DFT results

Calculations on Be replacing Sn (Be(Sn)) in α-PbO2-type SnO2 (Pbcn, no. 60) (1 in 8) with DFT (PBEsol) yield a net spin moment of the cell of 2 μB and a largest spin moment on one atom of 0.516 μB.
Calculations on tetragonal FeCo2 (P4/mmm, no. 123) with BEEF-vdW yield a density of states within about 0.4 eV of the Fermi level of 1.014 states/eV per atom, a spin polarisation near the Fermi level of -72.50 % and a largest spin moment on one atom of 2.723 μB.
Calculations on Cu replacing Mg (Cu(Mg)) in cubic Mg6SnO8 (Fm-3m, no. 225) (1 in 24) with hybrid DFT (HSE06) yield a lattice constant a of 8.535 Å, a mean distance from the doped site to its 6 nearest neighbours of 2.142 Å and a change in volume per atom of 0.075 %.
With DFT (PBEsol), we obtain for Hf3V3Nb2Co4 (I4/mmm) (remark: doubtful) an energy of mixing from V3NbCo2 and Hf3NbCo2 in the P4/mmm structure of 60.66 meV/atom.
With hybrid DFT (HSE06), we obtain for a (10-10)-oriented hexagonal PdTe surface (10.8 Å film) a density of states within about 0.2 eV of the Fermi level of 0.363 states/eV per atom.
Calculations on the neutral Cd self-interstitial (Cd(i)) in tetragonal ordered CdS0.5Se0.5 (I41/amd, no. 141) (32-atom cell) with hybrid DFT (HSE06) yield a calculated widest gap near the Fermi level of 0.643 eV and a calculated gap between filled and empty levels of 0.000 eV.
With DFT (PBEsol), we obtain for a neutral interstitial H atom (H(i)) in orthorhombic MgAg14Al (Amm2, no. 38) (32-atom cell) a density of states within about 0.4 eV of the Fermi level of 0.291 states/eV per atom.
Calculations on a (101)-oriented tetragonal Ta4W5 surface (I4/mmm, no. 139) (6.1 Å film) with r2SCAN+SOC (remark: doubtful: it includes the strain energy of another functional's geometry) yield a surface energy of 3.60 J/m2.
Calculations on N replacing O (N(O)) (3-fold site) in monoclinic LaAlGeO5 (C2/c, no. 15) (1 in 20) with DFT (PBEsol) yield a net spin moment of the cell of 1 μB and a largest spin moment on one atom of 0.626 μB.
Calculations on the neutral Cu vacancy (V(Cu)) in rhombohedral Cs2RbK2CuSb2 (R-3m, no. 166) (32-atom cell) with DFT-LDA (remark: doubtful: the moment doesn't fit the electron count, so bands are partly filled on this k-mesh) yield a net spin moment of the cell of 0.800 μB and a largest spin moment on one atom of 0.104 μB.
With hybrid DFT (HSE06), we obtain for Ge replacing C (Ge(C)) (site 2 of 2) in monoclinic Zr5C4N (C2/m, no. 12) (1 in 12) a density of states within about 0.4 eV of the Fermi level of 0.149 states/eV per atom.
With r2SCAN+D3(BJ)-ATM, we obtain for a sheet of orthorhombic BiNO4 (Aem2, no. 39) (1 layer) an ionization potential of 8.58 eV.
With DFT (PBEsol), we obtain for a (101)-oriented tetragonal Mg4FeRh5 surface (P4/mmm, no. 123) (6.0 Å film) a surface energy of 2.10 J/m2.
With DFT (r2SCAN), we obtain for Sb replacing Ge (Sb(Ge)) in monoclinic La3GeSe2 (C2/m, no. 12) (1 in 5) a density of states within about 0.4 eV of the Fermi level of 0.383 states/eV per atom.
Calculations on BaAl2Ge2 (I4/mmm) with vdW-DF-cx yield a density of states within about 0.2 eV of the Fermi level of 0.226 states/eV per atom.
Calculations on triclinic Hf2Zr2S3Se5 (P1, no. 1) with HISS yield a calculated widest gap near the Fermi level of 1.296 eV and a calculated gap between filled and empty levels of 1.296 eV.
Calculations on the neutral Hf vacancy (V(Hf)) (14-fold site) in hexagonal Hf6Zr2Mn (P-62m, no. 189) (27-atom cell, from the pure elements) with DFT (PBEsol) yield a formation energy of 2.54 eV.
With DFT (PBEsol), we obtain for GaAl3As3Sb (P3m1) a bulk modulus of 65 GPa.
With DFT (PBEsol), we obtain for tetragonal HfNiGe2 (P4/nmm, no. 129) a bulk modulus of 139 GPa.
With DFT-LDA, we obtain for Ti7VC4 (R3m) a density of states within about 0.4 eV of the Fermi level of 0.658 states/eV per atom.
Calculations on a (001)-oriented orthorhombic InCrO3 surface (Pnma, no. 62) (5.2 Å film) with HLE17 (remark: not the ground state) yield a largest spin moment on one atom of 3.008 μB.
Calculations on a (100)-oriented tetragonal Zn5SSe2Te2 surface (I-4m2, no. 119) (8.2 Å film) with HISS+SOC yield an electron affinity of 3.22 eV.
Calculations on a sheet of CdI2-type TiTe2 (1 layer) with DFT-LDA yield a cleavage energy of 0.33 J/m2.
Calculations on Cl substituting for Se in Pd3Se4 (I41/amd) (1 in 16) with r2SCAN+SOC (remark: doubtful: it includes the strain energy of another functional's geometry) yield a substitution energy of -0.07 eV.
With DFT (r2SCAN), we obtain for a neutral Mn antisite on the Co site (Mn(Co)) (site 1 of 4) in tetragonal V2MnCo9 (P4/mmm, no. 123) (48-atom cell) (remark: doubtful) a mean outward shift of the defect site's first shell of neighbours of 0.046 Å and a largest shift of a host atom of 0.098 Å.
With r2SCAN+rVV10, we obtain for the neutral Nb vacancy (V(Nb)) in tetragonal Ti2NbMn3 (P4/mmm, no. 123) (24-atom cell) (remark: doubtful) a density of states within about 0.4 eV of the Fermi level of 0.866 states/eV per atom, a spin polarisation near the Fermi level of -51.52 %, a net spin moment of the cell of 13.73 μB and a largest spin moment on one atom of 2.605 μB.
With hybrid DFT (HSE06), we obtain for rhombohedral CaZrN2 (R-3m, no. 166) a calculated widest gap near the Fermi level of 1.397 eV and a calculated gap between filled and empty levels of 1.397 eV.
With DFT-LDA, we obtain for a (100)-oriented monoclinic PtTe5 surface (P2/m, no. 10) (5.1 Å film) (remark: doubtful: it includes the strain energy of another functional's geometry) a surface energy of 0.45 J/m2.
Calculations on tetragonal Fe3Pt2Ni5 (P4/mmm, no. 123) with DFT (PBEsol) yield a lowest optical phonon at the zone centre (negative if imaginary) of 50.94 cm⁻¹.
Calculations on the (11-20) surface of AgInSn (R3m) (8.4 Å film) with HSE12s yield a work function of 4.11 eV.
Calculations on monoclinic CaCu6Al6 (C2/m, no. 12) with r2SCAN+D3(BJ)-ATM yield a density of states within about 0.4 eV of the Fermi level of 0.263 states/eV per atom.
With hybrid DFT (HSE06), we obtain for hexagonal Ga2S3 a formation energy of -0.79 eV/atom. When Ga2S3 (Cc) is measured, the formation enthalpy is -516 kJ/mol (298 K, thermochemical tables).